Simulation summary

| compound | symmetry | case | theory | remark | result | experiment |
|---|---|---|---|---|---|---|
| InB3P2Sb2 | R3m, no. 160 | - | SevenNet-0 (machine-learned potential) | - | minimum optical phonon frequency ω_min at the Γ point (imaginary modes negative) 43.51 cm^-1 | - |
| TiO2-II | Pbcn, no. 60 | - | PBEsol | - | minimum optical phonon frequency ω_min at the Γ point (imaginary modes negative) 147.0 cm^-1; average high-frequency dielectric constant 7.510; long-wavelength index of refraction (isotropic average) 2.740 | TiO2 (P42/mnm): electronic permittivity 6.34 (average over crystal directions); TiO2 (phase not stated): refractive index 2.58 |
| LaNiAl2 | Cmmm | - | PBEsol | - | minimum optical phonon frequency ω_min at the Γ point (imaginary modes negative) 74.90 cm^-1 | - |
| AlNbO4 | Pnc2 | -1.5% biaxial strain in the (100) plane | MACE-MPA-0 (machine-learned potential) | - | minimum optical phonon frequency ω_min at the Γ point (imaginary modes negative) 135.7 cm^-1 | - |
| Pt3Ti5Si8 | Pm, no. 6 | - | PET-OMAD-S (machine-learned potential) | - | minimum optical phonon frequency ω_min at the Γ point (imaginary modes negative) 52.74 cm^-1 | - |
| SiO2 | P6222, no. 180 | - | PBEsol | - | minimum optical phonon frequency ω_min at the Γ point (imaginary modes negative) -65.11 cm^-1; average high-frequency dielectric constant 2.370 | SiO2 (amorphous): electronic permittivity 2.098 (extrapolated from visible refractive index, refractive index dispersion) |
| Y2GaSn2Bi | Amm2 | - | PET-OMAD-S (machine-learned potential) | - | minimum optical phonon frequency ω_min at the Γ point (imaginary modes negative) 34.96 cm^-1 | - |
| ordered Ge0.5Si0.5O2 | Cmmm, no. 65 | -1.5% biaxial strain in the (001) plane | LDA | - | minimum optical phonon frequency ω_min at the Γ point (imaginary modes negative) 174.4 cm^-1; average high-frequency dielectric constant 3.814 | - |
| Te-I | - | -3% uniaxial strain along [1-100] | PBE+D3(BJ) | - | minimum optical phonon frequency ω_min at the Γ point (imaginary modes negative) 76.86 cm^-1 | - |
| TlMnNi2 | Fm-3m, no. 225 | - | PBE | - | minimum optical phonon frequency ω_min at the Γ point (imaginary modes negative) 135.7 cm^-1 | - |
| ordered Sn0.25Si0.25Ge0.5 | P-4m2, no. 115 | - | PET-OMat-S (machine-learned potential) | - | minimum optical phonon frequency ω_min at the Γ point (imaginary modes negative) 65.12 cm^-1 | - |
| AlGa2N3 | P3m1, no. 156 | - | LDA | - | minimum optical phonon frequency ω_min at the Γ point (imaginary modes negative) 123.2 cm^-1 | - |
| SnZnS2 | Pm, no. 6 | - | PBEsol | - | minimum optical phonon frequency ω_min at the Γ point (imaginary modes negative) 74.47 cm^-1 | - |
| BaI2 | Pnma, no. 62 | - | PET-OMat-S+D3(BJ) (machine-learned potential) | - | minimum optical phonon frequency ω_min at the Γ point (imaginary modes negative) 25.60 cm^-1 | - |
| CrPO5 | P4/n, no. 85 | - | MACE-MPA-0 (machine-learned potential) | doubtful: it relaxed to a cell whose proportions differ from the given one's by over 8% | minimum optical phonon frequency ω_min at the Γ point (imaginary modes negative) 96.05 cm^-1 | - |
| vacancy-ordered double perovskite PbCs2Cl6 | Fm-3m, no. 225 | - | PBE | - | minimum optical phonon frequency ω_min at the Γ point (imaginary modes negative) 33.97 cm^-1; average high-frequency dielectric constant 2.960; long-wavelength index of refraction (isotropic average) 1.720; ne − no 0.000 | - |
| InGaSSe | - | sheet | SevenNet-0 (machine-learned potential) | - | minimum optical phonon frequency ω_min at the Γ point (imaginary modes negative) 33.83 cm^-1 | - |
| VLi3O4 | Pmn21, no. 31 | +1.6% uniaxial strain along [010], other dimensions held | PBE | - | minimum optical phonon frequency ω_min at the Γ point (imaginary modes negative) 140.7 cm^-1; average high-frequency dielectric constant 3.157; long-wavelength index of refraction (isotropic average) 1.777 | - |
| LiGeSi | R3m | - | PET-OMAD-S (machine-learned potential) | - | minimum optical phonon frequency ω_min at the Γ point (imaginary modes negative) 241.5 cm^-1 | - |
| PdSb2 | Pa-3 | - | optB88-vdW | - | minimum optical phonon frequency ω_min at the Γ point (imaginary modes negative) 57.20 cm^-1 | - |
| CdZnTe2 | P3m1 | - | LDA | - | minimum optical phonon frequency ω_min at the Γ point (imaginary modes negative) 28.59 cm^-1 | - |
| WGeO4 | P4/mmm, no. 123 | - | LDA | - | minimum optical phonon frequency ω_min at the Γ point (imaginary modes negative) 139.2 cm^-1 | - |
| ordered In0.5Ga0.5Se0.5Te0.5 | P-6m2, no. 187 | - | PET-OMat-S+D3(BJ) (machine-learned potential) | - | minimum optical phonon frequency ω_min at the Γ point (imaginary modes negative) 20.87 cm^-1 | - |
| ordered In0.4Ga0.6N | C2, no. 5 | - | SevenNet-l3i5 (machine-learned potential) | - | minimum optical phonon frequency ω_min at the Γ point (imaginary modes negative) 128.6 cm^-1 | - |
| InGa3TeSe3 | P3m1 | +3% uniaxial strain along [11-20], other dimensions held | PBE+D3(BJ) | - | minimum optical phonon frequency ω_min at the Γ point (imaginary modes negative) 15.98 cm^-1 | - |
| NbMo | Imma | - | PBE | - | minimum optical phonon frequency ω_min at the Γ point (imaginary modes negative) 180.8 cm^-1 | - |
| GaIn2Sb3 | P3m1, no. 156 | - | SevenNet-l3i5 (machine-learned potential) | - | minimum optical phonon frequency ω_min at the Γ point (imaginary modes negative) 27.65 cm^-1 | - |
| L10 GaMn | P4/mmm, no. 123 | - | PBE | - | minimum optical phonon frequency ω_min at the Γ point (imaginary modes negative) 182.3 cm^-1 | - |
| MoSSe | - | nanosheet | PET-OMAD-S (machine-learned potential) | - | minimum optical phonon frequency ω_min at the Γ point (imaginary modes negative) 201.5 cm^-1 | - |
| GaKSiO4 | P63, no. 173 | - | SevenNet-l3i5 (machine-learned potential) | - | minimum optical phonon frequency ω_min at the Γ point (imaginary modes negative) -31.60 cm^-1 | - |
| TaAg2KS4 | I-42m, no. 121 | - | PET-OMAD-S (machine-learned potential) | doubtful: it relaxed to a cell whose proportions differ from the given one's by over 8% | minimum optical phonon frequency ω_min at the Γ point (imaginary modes negative) -41.01 cm^-1 | - |
| ordered CdSe0.5S0.5 | Pmn21, no. 31 | +1.5% biaxial strain in the (001) plane | PBE | - | minimum optical phonon frequency ω_min at the Γ point (imaginary modes negative) 38.42 cm^-1 | - |